Within r²SCAN+rVV10, SrZnBi2 (Cmcm, no. 63) is found to have a mean atomic volume of 29 Å^3/atom.
VSbO4 (I41/amd, no. 141) was studied in DD-r²SCANH with spin-orbit coupling, where its energy by which the lowest direct gap exceeds the band gap with the DD-r2SCANH functional equals 0.00 eV.
Zr3Te2 (I4/mmm, no. 139) was studied in r2SCAN, where its ωp,mid/ωp,max (principal values) equals 1, its solar absorption efficiency of a flat surface equals 58 %, its plasmonic quality factor −ε1/ε2 at 1550 nm equals 0.00, its reflectivity R(λ = 1550 nm) equals 50 % and its ΔR between polarizations at 1550 nm equals 11 points.
CaWN3 (C2/m) was studied in Boltzmann equation in the hybrid HSE06, where its fractional contribution of the wave-like channel to κph at T = 300 K (BTE, HSE06 force constants) equals 4.00 %, its HSE06 Boltzmann-transport lattice thermal conductivity anisotropy (highest/lowest direction) at 300 K equals 1.98, its min. principal κL (300 K, BTE, HSE06) equals 3.56 W m-1 K-1, its HSE06 average phonon linewidth-to-frequency ratio at 300 K equals 2.1 % and its directionally averaged HSE06 κL at 300 K equals 4.96 W m-1 K-1.
Experimentally, ZnGa2O4 (Fd-3m) has a thermal conductivity of 19.46 W/(m K) (polycrystal, 295 K). Within Boltzmann equation in the hybrid HSE06, spinel ZnGa2O4 (Fd-3m, no. 227) is found to have a fractional contribution of the wave-like channel to κph at T = 300 K (BTE, HSE06 force constants) of 3.16 %, a HSE06 Boltzmann-transport lattice thermal conductivity anisotropy (highest/lowest direction) at 300 K of 1.00, a min. principal κL (300 K, BTE, HSE06) of 23.29 W m-1 K-1, an average fractional linewidth Γ/ω at T = 300 K from the HSE06 phonon BTE of 1.59 %, a direction-averaged lattice thermal conductivity κ_lat at 300 K from the HSE06 phonon BTE of 23.29 W m-1 K-1 and a HSE06 mean lattice thermal conductivity κ_lat at 300 K including boundary scattering in 20 nm grains of 5.06 W m-1 K-1.
Within QSGW with the vertex, γ-Y2Si2O7 is found to have a QP energy gap at the vertex-corrected QSGW level of 9.05 eV and a lowest direct QP bandgap (QSGW incl. vertex correction) of 9.13 eV.
Within HSE06, SrZnO2 (Pnma, no. 62) is found to have an a-axis lattice thermal conductivity at 300 K (BTE, HSE06) of 4.92 W m-1 K-1, a κph,b (300 K, HSE06 BTE) of 6.20 W m-1 K-1, a c-axis κl at T = 300 K obtained by solving the BTE at the HSE06 level of 3.83 W m-1 K-1, a mean free path above which phonons carry half of the heat at 300 K (Boltzmann transport, HSE06) of 24.1 nm, a direction-averaged LTC in the isotopically pure limit at 300 K (phonon BTE at the HSE06 level) of 5.03 W m-1 K-1 and a relative contribution of four-phonon processes to the scattering of heat-carrying modes at 300 K, from the Boltzmann transport equation with HSE06 of 5.8 %.
In the lab, KLiSe (P4/nmm) shows a volume of 24.62 Å³/atom (diffraction). Within r2SCAN, KLiSe (P4/nmm, no. 129) is found to have a mean atomic volume of 24 Å^3/atom.
The (201) surface of Sb2I2F11 (C2, no. 5) was studied in r²SCAN+rVV10 (remark: perhaps lowered by a distortion), where its γ_surf equals 0.2 J/m².
Within r²SCAN+rVV10, RbKSn2O3 (R-3m) is found to have a bulk modulus K of 33 GPa.
Within r2SCAN, CrB-type LaGa is found to have a max. atomic moment of 0.03 μB, a μ0M of 0.02 T and an abs(P(EF)) of 42 %.
Measurements on GaN (wurtzite, P63mc) find a thermal conductivity of 2 W/(cm K). GaN (P63mc) (temperature: 300, grain: 20) was studied in Boltzmann equation in PET-MAD, on a structure that the potential relaxed and DFT didn't, where its average lattice thermal conductivity at 300 K from the Boltzmann transport equation with a machine-learned potential equals 213.15 W m-1 K-1, its lattice thermal conductivity (LTC) along the highest-LTC direction, MLFF-based BTE, 300 K equals 213.18 W m-1 K-1, its lowest directional lattice thermal conductivity at 300 K from the Boltzmann transport equation with a machine-learning interatomic potential equals 213.10 W m-1 K-1, its highest-to-lowest directional ratio of lattice thermal conductivity κl at 300 K obtained by solving the BTE with a machine learning potential (MLP) equals 1.00, its orientation-averaged phonon thermal conductivity at 300 K excluding phonon-isotope scattering (BTE with MLIP force constants) equals 288.88 W m-1 K-1 and its MLIP-BTE average phonon linewidth normalized by frequency at 300 K equals 0.17 %.